First-principles data

* tetragonal InN4Sc2Y [No. 139]: PBE calculated Eg 0.6 eV
* rhombohedral CHfNNb [No. 160]: PBE formation enthalpy -1.1 eV/atom
* monoclinic AlB7N6P2 [No. 6], P = 1 GPa: PBE+D3(BJ) V/N 11 Å^3/atom
* tetragonal Y2O3 (yttrium oxide) [No. 132]: revTPSS (remark: doubtful: it includes the strain energy of another functional's geometry) formation enthalpy -3.3 eV/atom; vs lab value: Y2O3 (Ia-3): formation enthalpy = -1905.3 kJ/mol, or -3.9494 eV/atom (298 K)
* Ba2AgSb [Fm-3m], +1% biaxial strain in the (110) plane: PBE+D3(BJ) (remark: doubtful: the gap is so narrow that the bands may be crossed or inverted) calculated Eg 0.1 eV
* monoclinic B6NP5 [No. 8], shear strain of +1.5% between the [100] and [010] directions: PBEsol harmonic mean of the directional hole effective masses 0.311 m0, elastic strain energy 1.357 meV per atom, shear stress component 2.762 GPa
* trigonal Mg6SSe4Te [No. 156]: PBEsol formation enthalpy -1.2 eV/atom
* monoclinic NbW4 [No. 12]: PET-OMat-S (machine-learned potential) G_VRH 112.4 GPa, VRH Young's modulus 296.0 GPa, ν_VRH 0.317, longitudinal sound speed in the polycrystalline material 5.016 km/s, transverse acoustic velocity vT in polycrystalline form 2.598 km/s, Debye temperature from elastic constants 340.0 K
* tetragonal CdFeMg6O8 [No. 123], (001) biaxial strain, ε = +0.5%: PBE (remark: doubtful) average DOS within approximately ±0.4 eV of the Fermi level 0.172 states/eV per atom, spin polarization P close to the Fermi level -91.00 %
* Tl3AsSe2S [Cm], +1.6% uniaxial strain along [001]: LDA V/N 26 Å^3/atom
* rhombohedral ordered InP0.8Sb0.2 [No. 160], (0001) biaxial strain, ε = -1%: PET-OMat-S (machine-learned potential) elastic strain energy 1.889 meV per atom, mean biaxial stress (tension positive) -1.085 GPa
* monoclinic La2LuO6Y [No. 6]: LDA electron effective mass m* 1.26 m0
* monoclinic O6Si2Zr [No. 5], uniaxially strained by +3.6% along [010], zero transverse strain: PET-MAD-S 1.6 (machine-learned potential) elastic strain energy 3.165 meV per atom, axial stress under uniaxial loading (tensile positive) 1.813 GPa
* orthorhombic MoO9W2 [No. 65], +1% [010] uniaxial strain: HSE06@PBE calculated smallest direct gap 2.583 eV
* orthorhombic CuF4P [No. 65], P = 8 GPa: PBE magnetic moment 0.0 μB per atom
* NbMnSi [P-62m]: WC average DOS within approximately ±0.2 eV of the Fermi level 0.670 states/eV per atom, spin polarization P close to the Fermi level 41.98 %, highest spin moment of any atom 0.670 μB
* orthorhombic AsCa3Sb [No. 25]: PBE formation enthalpy -0.9 eV/atom
* NaLiAl2Se4 [C2221]: PBEsol harmonic mean of the directional hole effective masses 0.855 m0, G_VRH 8.81 GPa, VRH Young's modulus 23.84 GPa, ν_VRH 0.352, longitudinal sound speed in the polycrystalline material 3.421 km/s
* Zr2Se3Te [Cm], +0.5% biaxial strain in the (100) plane: r²SCAN+D3(BJ) longest Zr–neighbour distance in the first coordination sphere 2.910 Å, (100) out-of-plane strain -0.221 %
* CdGa2O4 [Cc], on the lattice of PbGa2O4: PBE calculated Eg 1.1 eV; vs lab value: unstrained CdGa2O4 (Fd-3m): band gap = 3.5 eV (powder, diffuse reflectance)
* hexagonal CFKO3Zn [No. 187]: LDA electron effective mass m* 0.40 m0
* monoclinic Al3B5N8 [No. 8], +2% [100] uniaxial strain: r²SCAN calculated Eg 3.9 eV
* ZrHfCl6 [P-31m]: rev-vdW-DF2 calculated Eg 0.0 eV
* tetragonal Ge3Si2Sn [No. 119], (001) biaxial strain, ε = -1.5%: PET-OMat-S (machine-learned potential) lowest ω_opt(Γ) (< 0 if imaginary) 61.43 cm-1
* hexagonal BrCl2Na3 [No. 187], (0001) biaxial strain, ε = +1.5%: PBEsol lowest ω_opt(Γ) (< 0 if imaginary) 57.20 cm-1, mean clamped-ion dielectric constant 2.665
* cubic NaTaO3 [Pm-3m]: LDA calculated Eg 2.1 eV; vs lab value: NaTaO3 (orthorhombic perovskite, Pnma): band gap = 4.0 eV
* tetragonal CuMg2S4Zn [No. 99]: PET-OMAD-S (machine-learned potential) V/N 16 Å^3/atom
* cubic CoLa4Mg [No. 216]: PBE formation enthalpy -0.1 eV/atom
* SbRuFe2O6 [R3]: SevenNet-l3i5 (machine-learned potential) G_VRH 54.33 GPa, VRH Young's modulus 149.4 GPa, c11 298.2 GPa, c12 188.6 GPa, c13 165.2 GPa, c33 206.8 GPa
* cubic GaMnPt2 [No. 225], in the Co2MnGa lattice: RPBE magnetic moment 0.9 μB per atom
* monoclinic Co2NiPt [No. 12], (001) biaxial strain, ε = +2.4%: MACE-MPA-0 (machine-learned potential) elastic strain energy 13.16 meV per atom, mean biaxial stress (tension positive) 6.765 GPa
* orthorhombic CuPdTi2 [No. 25]: EAM (force field) (remark: without LO-TO splitting) highest optical phonon frequency at Γ 272 cm-1